Calculated properties

1. Ge2 Mo4 Th1 [Pnnm]: r2SCAN cell volume per atom 18.1 Å3/atom
2. Hf3S4 [P63/mmc]: r2SCAN cell volume per atom 19.5 Å3/atom
3. Al1 As1 S1 Zn1 [Pmn2_1]: r2SCAN cell volume per atom 21.2 Å3/atom
4. Ga6Se7 [P3m1]: r2SCAN+rVV10 cell volume per atom 24.1 Å3/atom
5. Ra3SnO [Pm-3m]: r2SCAN+rVV10 cell volume per atom 35.4 Å3/atom
6. N3 O1 Zr3 [I-43m]: r2SCAN cell volume per atom 13.8 Å3/atom
7. Ag2 As3 Ca1 Ge1 Si6 Y7 [Cm]: r2SCAN cell volume per atom 22.2 Å3/atom
8. Hf1 Si1 Ta1 [Pnma]: r2SCAN cell volume per atom 17.5 Å3/atom
9. Ba2 Mg1 Mo1 O6 [Fm-3m]: r2SCAN+U cell volume per atom 13.3 Å3/atom
10. C4 Hf2 Pb2 Sn1 Zr4 [P-6m2]: r2SCAN cell volume per atom 17.5 Å3/atom
11. thallium(I) hexafluorosilicate [P-3m1]: r2SCAN cell volume per atom 15.3 Å3/atom
12. Mg4InGa7Te16 [P-4]: r2SCAN cell volume per atom 33.1 Å3/atom
13. Cs1 F5 Si1 [R3m]: r2SCAN+rVV10 cell volume per atom 19.2 Å3/atom
14. V2O5·3H2O [P1]: r2SCAN+rVV10 cell volume per atom 9.7 Å3/atom
15. Be1 Cu2 Te4 Ti1 [P-42m]: HSEsol cell volume per atom 25.0 Å3/atom
16. MgGa2SnN4 [P-421c]: r2SCAN cell volume per atom 12.6 Å3/atom
17. Cs2 Cu2 S2 Se2 Sn1 [C2/m]: r2SCAN+rVV10 cell volume per atom 26.7 Å3/atom
18. As1 B4 P3 [Pmn2_1]: r2SCAN cell volume per atom 12.1 Å3/atom
19. Ta3W2Au4 [I4/mmm]: r2SCAN cell volume per atom 17.2 Å3/atom
20. ZnTa27WSi8N40 [R3m]: r2SCAN cell volume per atom 10.8 Å3/atom
21. sodium hyperoxide [Cmce]: r2SCAN cell volume per atom 12.7 Å3/atom [experiment: NaO2 (Pnnm): volume 13.53 Å³/atom (diffraction)]
22. B1 Bi3 Ge5 O18 Po1 [P1]: r2SCANh cell volume per atom 14.1 Å3/atom
23. Al3 F11 [P2_1/c]: r2SCAN cell volume per atom 10.9 Å3/atom
24. ordered Ca2Sb0.5As0.5 [I4mm]: r2SCAN+rVV10 cell volume per atom 28.9 Å3/atom
25. N2 Te1 Zr2 [I4/mmm]: HSE06 cell volume per atom 17.3 Å3/atom
26. Bi1 Nb3 [P4/nmm]: r2SCAN cell volume per atom 21.6 Å3/atom
27. Zr32N43 [C2/m]: r2SCAN cell volume per atom 13.3 Å3/atom
28. silver gallium ditelluride [Pna2_1]: r2SCAN+rVV10 cell volume per atom 30.2 Å3/atom [experiment: AgGaTe2 (I-42d): volume 29.51 Å³/atom (diffraction)]
29. Bi2 Na1 Nb3 [P4/mmm]: r2SCAN cell volume per atom 22.7 Å3/atom
30. Be2Si2C3 [P-4m2]: SCAN cell volume per atom 8.8 Å3/atom
31. Hf1 O8 Pb3 [P2]: r2SCAN cell volume per atom 13.3 Å3/atom
32. As1 Ir2 S2 Sb1 [P2_1]: r2SCAN+rVV10 cell volume per atom 17.4 Å3/atom